Computed values

crystal, symmetry, system, measured, functional, result
ordered LiTa₀.₅Nb₀.₅O₃, No. 148, "+3% uniaxial strain along [11-20], other dimensions held", -, GGA-PBEsol, "strain energy Es 7.273 meV per atom; σ (uniaxial, tension positive) 7.721 GPa"
rock-salt strontium sulfide, No. 225, -, volume 27.14 Å³/atom (diffraction), r²SCAN+D3(BJ), mean atomic volume 27.2 Å³/atom